DFT results

Within PBE, the strontium cobalt tungsten sulfide Sr2CoWS6 (space group Fm-3m) (at p = 8 GPa) is found to have a calculated band gap of 0.00 eV.

Within r²SCAN+rVV10, ordered WS0.75SeTe0.25 (space group Cm) (remark: doubtful) is found to have a mean electron effective mass of 0.45 m_e.

Within PBE, a 2D slab of Bi3SbTe6 (isotropic in-plane strain of -1.2%) is found to have a calculated band gap of 0.99 eV.

Within PBEsol, ordered Sn0.5Ge0.5O2 (space group Pmn2_1) (+1.5% axial strain in the [100] direction) is found to have a longest distance from Ge to its first shell of neighbours of 1.979 Å and a mean transverse strain of -0.516 %.

Within PBE, fluorite-type platinum dialuminide (space group Fm-3m) is found to have a bulk modulus of 129 GPa.

the tantalum vanadium molybdenum oxide TaVMoO8 (space group Cm) (at p = 10 GPa) was studied in r²SCAN, where its volume equals 12.6 Å³/atom.

Within PBEsol0, Gd2O3 (space group P-3m1) (on the lattice of La2O3) is found to have a largest spin moment on one atom of 6.859 μB.

Within vdW-DF, Pt5Ni3Ge2Si6 (space group Pm) (+1.5% axial strain in the [100] direction) is found to have a density of states within about 0.4 eV of the Fermi level of 0.305 states/eV per atom.

Within r²SCAN+D3(BJ), paraelectric antimony sulfide iodide (remark: doubtful) is found to have a hole mass (harmonic mean over directions) of 0.617 m_e.

Within optB88-vdW, SrFe2HfO6 (space group R3) (remark: doubtful: it includes the strain energy of another functional's geometry) is found to have a formation energy of -2.59 eV/atom.

beta-GaAlO3 (-2% isotropic strain within the (001) plane) was studied in PBEsol, where its volume equals 9.8 Å³/atom.

the cadmium copper oxide CdCu3O4 (space group Pm) (+3.6% (001) biaxial strain, out-of-plane dimension fixed) was studied in r²SCAN (remark: doubtful: it includes the strain energy of another functional's geometry), where its energy relative to the unstrained cell equals 19.39 meV/atom.

cubic caesium germanium chloride was studied in MS2, where its mean electron effective mass equals 0.18 m_e.

Ba3ZrTi2O9 (space group Pmm2) (at 6 GPa) was studied in r²SCAN, where its volume equals 13.2 Å³/atom.

Measurements on SrTiO3 (cubic perovskite, Pm-3m) find a highest zone-centre phonon of 546 cm⁻¹ (earlier experimental reports). Within PBE, SrTiO3 (strontium titanium oxide) (space group P4mm) (remark: without LO-TO splitting) is found to have a highest zone-center phonon frequency of 544 cm-1.

the lead beryllium sulfide PbBeS2 (space group P-6m2) was studied in r²SCAN+rVV10 (remark: doubtful), where its mean electron effective mass equals 1.36 m_e.

hcp Al (space group P63/mmc) was studied in RPBE, where its lowest optical phonon at the zone centre (negative if imaginary) equals 132.4 cm⁻¹.

the indium scandium aluminum nitride InScAlN3 (space group Cm) was studied in PBE, where its volume equals 13.6 Å³/atom.

Within rigid-ion Morse (force field), SnGe2O6 (space group C2) (-2% biaxial strain in the (010) plane) is found to have a volume of 17.4 Å³/atom.

NdAuCd (space group P63/mmc) was studied in PBEsol, where its formation energy equals -0.58 eV/atom.

Within PBEsol, tetragonal lead titanium oxide (-0.8% axial strain in the [110] direction) (remark: doubtful) is found to have a mean electron effective mass of 0.83 m_e.

Within PBE, MnPd3SiGe (space group Pnma) is found to have a largest spin moment on one atom of 3.490 μB.

Measurements on unstrained MgW (P2/c) find a volume of 32.58 Å³/atom (diffraction). MgW (space group Cmmm) (+0.75% biaxial strain in the (001) plane) was studied in SCAN, where its volume equals 16.6 Å³/atom.

Within r²SCAN, LuAlO3 (lutetium orthoaluminate) (space group R3m) is found to have a calculated smallest direct gap of 4.294 eV.